How well do first-principles methods describe Ba2GeSe4 (P21/m)?

Volume
- calculated, HSE: 31.62 Å³/atom
- calculated, PET-OMAD-S (machine-learned potential): 30.1 Å³/atom
- calculated, the learned potential PET-MAD, at its own relaxed structure and not DFT's: 31.68 Å³/atom
- calculated, r2SCAN-L: 31.29 Å³/atom
- calculated, LDA: 28.8 Å³/atom
- calculated, GGA-PBE: 32.16 Å³/atom
- calculated, PET-OMat-S (machine-learned potential): 32.61 Å³/atom
- calculated, r²SCAN: 31.58 Å³/atom
- calculated, r2SCAN+rVV10: 30.68 Å³/atom
- calculated, GGA-PBEsol: 29.93 Å³/atom
- experiment: 30.72 Å³/atom (diffraction)